{"compound": "orthorhombic Ag3NbSe2Te2", "space_group": "Cmm2", "method": "DFT-r2SCAN", "a-axis lattice constant [angstrom]": 8.676, "unit-cell edge length b [angstrom]": 9.181, "lattice constant c [angstrom]": 6.302, "density [g cm⁻³]": 5.489, "average nearest-neighbor distance ⟨dNN⟩ [angstrom]": 2.591}
{"compound": "tetragonal ordered Mg0.4Hg0.2Cd0.4S", "space_group": "I-4m2", "system": "at 1.5 GPa", "method": "DFT-r2SCAN", "a-axis lattice constant [angstrom]": 4.079, "lattice constant c [angstrom]": 28.63, "density [g cm⁻³]": 4.421, "average nearest-neighbor distance ⟨dNN⟩ [angstrom]": 2.480, "Cd-site bond length averaged over the 4 nearest neighbours [angstrom]": 2.522}
{"compound": "cubic AlAuZr", "space_group": "F-43m", "method": "DFT-r2SCAN", "a-axis lattice constant [angstrom]": 6.290, "density [g cm⁻³]": 8.412, "average nearest-neighbor distance ⟨dNN⟩ [angstrom]": 2.724, "shortest bond length from Au to its first coordination sphere [angstrom]": 2.724, "maximum distance from Au to its first-shell neighbors [angstrom]": 2.724}
{"compound": "cubic InOTi3", "space_group": "Pm-3m", "method": "DFT-r2SCAN", "a-axis lattice constant [angstrom]": 4.203, "density [g cm⁻³]": 6.139, "average nearest-neighbor distance ⟨dNN⟩ [angstrom]": 2.275, "average distance between Ti and its 2 nearest neighbours [angstrom]": 2.101}
{"compound": "CaCl2-type GeO2", "system": "at 4.5 GPa", "method": "DFT-r2SCAN", "a-axis lattice constant [angstrom]": 4.380, "unit-cell edge length b [angstrom]": 4.377, "lattice constant c [angstrom]": 2.862, "density [g cm⁻³]": 6.333, "average nearest-neighbor distance ⟨dNN⟩ [angstrom]": 1.871, "Ge-site bond length averaged over the 6 nearest neighbours [angstrom]": 1.877, "experiment": "GeO2 (tetragonal, P42/mnm) at ambient pressure: density = 6.239 g/cm³ (298 K)"}
{"compound": "LiNi2P2", "space_group": "I4/mmm", "system": "+4.5% biaxial strain in the (001) plane", "method": "DFT-r2SCAN", "a-axis lattice constant [angstrom]": 3.908, "lattice constant c [angstrom]": 8.836, "density [g cm⁻³]": 4.585, "average nearest-neighbor distance ⟨dNN⟩ [angstrom]": 2.364, "shortest bond length from P to its first coordination sphere [angstrom]": 2.184, "maximum distance from P to its first-shell neighbors [angstrom]": 2.251, "experiment": "unstrained LiNi2P2 (I4/mmm): a = 3.764, c = 9.202 Å (diffraction)"}
{"compound": "monoclinic AlAsGa2P2", "space_group": "Cm", "method": "DFT-r2SCAN", "a-axis lattice constant [angstrom]": 12.96, "unit-cell edge length b [angstrom]": 3.912, "lattice constant c [angstrom]": 5.524, "density [g cm⁻³]": 3.974, "average nearest-neighbor distance ⟨dNN⟩ [angstrom]": 2.377, "β angle of the conventional unit cell [degrees]": 115.2}
{"compound": "cubic O8SnZr3", "space_group": "P-43m", "method": "DFT-HSE06", "a-axis lattice constant [angstrom]": 5.110, "density [g cm⁻³]": 6.475, "average nearest-neighbor distance ⟨dNN⟩ [angstrom]": 2.057}
{"compound": "NaSe", "space_group": "P63/mmc", "method": "DFT-HSE06", "a-axis lattice constant [angstrom]": 4.685, "lattice constant c [angstrom]": 10.80, "density [g cm⁻³]": 3.299, "average nearest-neighbor distance ⟨dNN⟩ [angstrom]": 2.725, "average nearest-neighbor distance for selenium atoms [angstrom]": 2.425, "experiment": "a = 4.685, c = 10.53 Å (X-ray rotation and powder photographs), density = 3.35 g/cm³ (Li2O2 type)"}
{"compound": "orthorhombic ordered PtSe0.5S0.5", "space_group": "Fmmm", "system": "-1.5% [100] uniaxial strain", "method": "DFT-HSE06", "a-axis lattice constant [angstrom]": 7.081, "unit-cell edge length b [angstrom]": 7.196, "lattice constant c [angstrom]": 12.52, "density [g cm⁻³]": 10.44, "average nearest-neighbor distance ⟨dNN⟩ [angstrom]": 2.358, "shortest bond length from S to its first coordination sphere [angstrom]": 2.339}
{"compound": "rhombohedral Ba3O9Sc4", "space_group": "R-3", "system": "+3% (11-20) biaxial strain", "method": "DFT-r2SCAN", "a-axis lattice constant [angstrom]": 5.897, "lattice constant c [angstrom]": 24.53, "density [g cm⁻³]": 5.081, "average nearest-neighbor distance ⟨dNN⟩ [angstrom]": 2.215, "shortest bond length from Sc to its first coordination sphere [angstrom]": 2.076, "maximum distance from Sc to its first-shell neighbors [angstrom]": 2.308}
{"compound": "K3RbBeP2", "space_group": "R3m", "method": "DFT-r2SCAN", "a-axis lattice constant [angstrom]": 5.663, "lattice constant c [angstrom]": 25.09, "density [g cm⁻³]": 1.957, "average nearest-neighbor distance ⟨dNN⟩ [angstrom]": 2.745}